Computed values

Task: estimate the r²SCAN result for hexagonal intermetallic SrPt$_3$Zn$_2$ (No. 191).
Answer: cell volume per atom 18.1 A^3/atom

Task: estimate the r²SCAN result for tetragonal Zn$_2$SbBr (No. 122).
Answer: cell volume per atom 28.4 A^3/atom

Q: What does r2SCAN+rVV10 give for cubic intermetallic ScPtPdIn (No. 216)?
A: The cell volume per atom is 17.2 A^3/atom.

Task: estimate the MACE-MPA-0 (machine-learned potential) result for tetragonal hafnium aluminum silicide HfAl$_2$Si (No. 119).
Answer: cell volume per atom 16.2 A^3/atom

Task: estimate the r²SCAN result for cubic intermetallic KSrMg$_4$ (No. 216).
Answer: cell volume per atom 32.4 A^3/atom

Task: estimate the r2SCAN-L result for SrCa2PbTe4 (P2/m).
Answer: cell volume per atom 34.2 A^3/atom

Task: estimate the AM05 result for tetragonal intermetallic La$_3$FeSn (No. 99).
Answer: cell volume per atom 27.7 A^3/atom

Task: estimate the r²SCAN result for cubic NbAlPbSrO$_6$ (No. 216).
Answer: cell volume per atom 11.9 A^3/atom

Q: What does LAK give for tetragonal calcium rhodium gallium silicide CaRh$_2$GaSi (No. 107)?
A: The cell volume per atom is 18.0 A^3/atom.

Q: What does SevenNet-0+D3(BJ) (machine-learned potential) give for AcScSO6 (P312)?
A: The cell volume per atom is 12.9 A^3/atom.

Q: What does SevenNet-l3i5 (machine-learned potential) give for wurtzite BeS?
A: The cell volume per atom is 14.6 A^3/atom.

Q: What does rVV10 give for BiTe2 (C2/m)?
A: The cell volume per atom is 36.4 A^3/atom.

Task: estimate the HSE06 result for tetragonal intermetallic InGa$_2$Sn (No. 123).
Answer: cell volume per atom 23.0 A^3/atom

Q: What does r²SCAN give for CdLaZnIn2 (I4mm)?
A: The cell volume per atom is 24.3 A^3/atom.

Q: What does HSE06 give for monoclinic intermetallic AgInSn (No. 10)?
A: The cell volume per atom is 23.4 A^3/atom.

Task: estimate the WC result for rhombohedral cesium iron fluoride CsFeF$_6$ (No. 166).
Answer: cell volume per atom 17.6 A^3/atom

Q: What does HSEsol give for hexagonal potassium beryllium antimonide KBeSb (No. 187)?
A: The cell volume per atom is 27.1 A^3/atom.

Q: What does PBEsol give for tetragonal La$_2$EuO$_4$I (No. 123)?
A: The cell volume per atom is 19.6 A^3/atom.

Task: estimate the PBEsol result for Y6WO12 (R-3) (-1.2% uniaxial strain along [0001]).
Answer: cell volume per atom 13.2 A^3/atom
Measurements on unstrained Y6WO12 (R-3) find a volume of 13.45 Å³/atom (diffraction).

Q: What does SevenNet-l3i5 (machine-learned potential) give for orthorhombic Sn$_2$Cs$_2$Br$_2$Cl$_3$I (No. 38)?
A: The cell volume per atom is 40.0 A^3/atom.

Q: What does r2SCAN+D3(BJ) give for SSeTe2Zr2 (P3m1) (-0.5% uniaxial strain along [11-20])?
A: The cell volume per atom is 27.4 A^3/atom.

Task: estimate the PBEsol result for Rb3AlH6 (Fm-3m).
Answer: cell volume per atom 16.7 A^3/atom

Q: What does rVV10 give for SNF (P-421c)?
A: The cell volume per atom is 14.6 A^3/atom.

Q: What does PET-MAD-S 1.6 (machine-learned potential) give for trigonal molybdenum ruthenium nitride Mo$_3$RuN$_4$ (No. 164)?
A: The cell volume per atom is 9.9 A^3/atom.

Task: estimate the MACE-MPA-0 (machine-learned potential) result for TaMoIr2 (I-4m2).
Answer: cell volume per atom 15.6 A^3/atom

Task: estimate the r²SCAN result for MoNb2W3 (P4/mmm).
Answer: cell volume per atom 16.5 A^3/atom

Q: What does PBEsol give for monoclinic intermetallic AuSn (No. 11)?
A: The cell volume per atom is 21.5 A^3/atom.
When AuSn (P63/mmc) is measured, the volume is 22.35 Å³/atom (diffraction).

Task: estimate the MACE-MPA-0+D3(BJ) (machine-learned potential) result for monoclinic ScSb$_3$STe$_5$ (No. 6).
Answer: cell volume per atom 30.0 A^3/atom

Task: estimate the optPBE-vdW result for orthorhombic intermetallic SrMg$_5$Pd$_2$ (No. 71).
Answer: cell volume per atom 23.2 A^3/atom

Q: What does PBEsol give for Cu$_{2}$CdPbSTe$_{3}$ (Cm, No. 8)?
A: The cell volume per atom is 27.8 A^3/atom.

Q: What does PBEsol give for MAX-phase InZr$_2$N (+0.75% biaxial strain in the (0001) plane)?
A: The cell volume per atom is 17.2 A^3/atom.

Task: estimate the r²SCAN result for YSc2InN4 (P4/mmm) (+2% biaxial strain in the (001) plane).
Answer: cell volume per atom 13.0 A^3/atom